Simulation summary

When Cu4RhTi (F-43m) is calculated with HSE06, the formation energy is -0.1 eV/atom.
We ran LDA on aluminum arsenide (P4_2/mnm) and found that its volume is 24 Å³/atom. Experimentally, AlAs (F-43m) has a volume of 22.67 Å³/atom (diffraction).
We ran HSE06 on MnCo2Ge (Fm-3m) and found that its net magnetic moment is 1.3 μB/atom. In the lab, it shows a saturation moment per atom of 1.267 μB (5 K, SQUID magnetometry).
We ran HISS on HfLi2Au2Hg (Cm) and found that its density of states within about 0.4 eV of the Fermi level is 0.288 states/eV per atom.
We ran HLE17 on ZrGeO4 (I41/a) and found that its median energy of the optical transitions is 8.553 eV.
We ran PET-OMat-S (machine-learned potential) on MgZnO2 (P4/mmm) (3 + 3 superlattice) and found that its shear modulus (Hill average) is 82.75 GPa, its Young's modulus (Hill average) is 210.9 GPa, its Poisson's ratio (Hill average) is 0.274, its longitudinal speed of sound in a polycrystal is 7.237 km/s, its transverse speed of sound in a polycrystal is 4.035 km/s and its elastic Debye temperature is 622.1 K.
When LuYSrH8 (Pmmm) (1 + 1 superlattice) is calculated with rSCAN, the computed band gap is 0.0 eV.
When Lu (P63/mmc) is calculated with HSE06, the density of states within about 0.4 eV of the Fermi level is 1.350 states/eV per atom.
When Ga2Y6CN (P4/mmm) (2 + 2 superlattice) is calculated with r²SCAN, the formation energy is -0.9 eV/atom.
When Pd4Al3Ga3 (P2/m) (1 + 1 superlattice) is calculated with r²SCAN, the density is 7.435 g/cm³, the mean distance to the nearest neighbour is 2.531 Å, the lattice constant a is 5.194 Å, the lattice constant b is 4.216 Å, the lattice constant c is 7.300 Å and the β of the conventional cell is 90.14 °.
When Al2Co2Ge (P-3m1) is calculated with SevenNet-l3i5 (machine-learned potential), the shear modulus (Hill average) is 64.78 GPa, the Young's modulus (Hill average) is 169.8 GPa, the elastic constant C11 is 232.2 GPa, the elastic constant C12 is 120.3 GPa, the elastic constant C13 is 95.83 GPa and the elastic constant C33 is 256.5 GPa.
When InAlAg2Se4 (Pm) (1 + 1 superlattice) is calculated with PET-OMat-S (machine-learned potential), the bulk modulus is 41 GPa.
We ran OFR2 on Pt2Co2Ru2NbTa (Pmmm) (1 + 1 superlattice) (remark: doubtful: it includes the strain energy of another functional's geometry) and found that its formation energy is -0.4 eV/atom.
We ran HSE06 on NbIr3 (P63/mmc) (remark: doubtful: it includes the strain energy of another functional's geometry) and found that its formation energy is -0.8 eV/atom.
We ran HSE06 on AuNiZrSi2 (I-4m2) and found that its formation energy is -0.6 eV/atom.
We ran HSE06 on Ru3WTa4 (P4/mmm) and found that its formation energy is -0.4 eV/atom.
When AuPd2W (R-3m) is calculated with PBEsol, the volume is 15 Å³/atom.
We ran SevenNet-0 (machine-learned potential) on CdZnCu2Ni2Y2 (Pc) (2 + 2 superlattice) and found that its shear modulus (Hill average) is 22.57 GPa, its Young's modulus (Hill average) is 61.59 GPa, its Poisson's ratio (Hill average) is 0.364, its longitudinal speed of sound in a polycrystal is 3.899 km/s, its transverse speed of sound in a polycrystal is 1.803 km/s and its elastic Debye temperature is 231.0 K.
When Cu4MoNbTi6 (Pmmm) (1 + 1 superlattice) is calculated with PBEsol, the density of states within about 0.4 eV of the Fermi level is 1.187 states/eV per atom.
When AlB2-type VB2 (P6/mmm) is calculated with rSCAN, the computed band gap is 0.0 eV. Measurements on VB2 (P6/mmm) find a band gap of 0 eV (a metal, no gap).
When ordered GaSb0.5As0.5 (P3m1) (1 + 1 superlattice) is calculated with HSE06, the computed band gap is 0.0 eV. As measured, GaSb0.5As0.5 (alloy, F-43m) has a band gap of 0.81 eV.
When AuAgTi2 (Pmm2) (3 + 3 superlattice) is calculated with v2-sregTM, the computed band gap is 0.0 eV.
When Cu3Au-type Ir3Ti is calculated with HSE06, the formation energy is -0.9 eV/atom.
We ran SCAN on Ta2LiNaO6 (R3) (2 + 2 superlattice) and found that its formation energy is -2.9 eV/atom.